hexagonal Nb4B2SnSb (P-6m2, hexagonal) by TM (remark: doubtful: it includes the strain energy of another functional's geometry) -> heat of formation -0.56 eV/atom
monoclinic SnCl3 (C2/m, monoclinic), at 8 GPa by rVV10 (remark: doubtful: the cells may differ in a second way, such as a distortion that only some of them made, so their differences needn't come from the stated change) -> atomic volume 22.6 A^3/atom
rhombohedral barium metatitanate (R-3, rhombohedral) by HSE06+BSE -> lowest direct exciton binding energy 0.993 eV, lowest optically allowed excitonic transition energy 4.354 eV, refractive index at 589 nm including excitonic effects 2.227; vs measured: BaTiO3 (perovskite, P4mm): refractive index 2.4
tetragonal strontium hafnium oxide (I4/mcm, tetragonal), -1.5% biaxial strain in the (110) plane by PET-OMat-S (machine-learned potential) -> energy relative to the unstrained structure 7.504 meV atom⁻¹, avg. in-plane stress (+ = tension) -5.920 GPa
rhombohedral magnesium metasilicate (R32, rhombohedral) by PBEsol -> C13 107.7 GPa, C33 457.9 GPa, C44 129.7 GPa, Poisson's ratio (Voigt–Reuss–Hill average) 0.251, longitudinal acoustic velocity (polycrystalline average) 10.08 km/s, polycrystalline transverse sound velocity 5.812 km/s; vs measured: MgSiO3 (Pbca): Poisson's ratio 0.215 (295 K, Voigt-Reuss-Hill average of measured elastic constants); MgSiO3 (perovskite, Pnma): longitudinal speed of sound 10.7 km/s (300 K), transverse speed of sound 6.69 km/s (298 K, isotropic average)
trigonal trimagnesium diantimonide (P-3m1, trigonal), +1.5% uniaxial strain along [0001], other dimensions held by HSE06 -> calculated electronic band gap 0.62 eV; vs measured: unstrained Mg3Sb2 (α, P-3m1): band gap 0.82 eV (298 K)
CuAu-ordered copper aluminum selenide (P-4m2, tetragonal) by HSE06 -> calculated electronic band gap 2.15 eV; vs measured: CuAlSe2 (chalcopyrite, I-42d): band gap 2.71 eV
HfZrTi2N4 (Pmm2) by LDA (VWN) -> calculated electronic band gap 0.00 eV
tetragonal Pt5LaP (P4/mmm, tetragonal) by r2SCAN+SOC -> heat of formation -0.65 eV/atom
tetragonal SnCd3Se4 (I-42m, tetragonal) by HSE06 (remark: without LO-TO splitting) -> highest optical phonon frequency at Γ 171 cm-1
B2 InRh, -3% biaxial strain in the (001) plane by PBEsol+DMFT -> largest local d moment surviving at long times in the paramagnet 0.033 μ_B, maximum short-time (τ = 0) d-shell moment 1.137 μ_B, mass enhancement factor 1.106
tetragonal Ga2Au4YLa5 (I4mm, tetragonal) by r2SCAN+SOC -> atomic volume 26.1 A^3/atom
cubic IrRbCs2Cl6 (Fm-3m, cubic) by MACE-MPA-0 (machine-learned potential) -> isotropic shear modulus μ (Hill approximation) 7.31 GPa, VRH Young's modulus 18.96 GPa, C11 37.82 GPa, C12 4.40 GPa, C44 3.88 GPa, Poisson's ratio (Voigt–Reuss–Hill average) 0.297
tetragonal Ru2NbTi (P4/mmm, tetragonal), +2.4% shear strain between [100] and [001] by PBEsol (remark: without LO-TO splitting) -> highest optical phonon frequency at Γ 258 cm-1
tetragonal CrRb2H5 (P4/mmm, tetragonal) by optPBE-vdW (remark: not the ground state) -> net magnetization 0.38 μ_B/atom
orthorhombic NaH2I (Pmmn, orthorhombic) by r2SCAN+D3(BJ) (remark: without LO-TO splitting) -> highest optical phonon frequency at Γ 4385 cm-1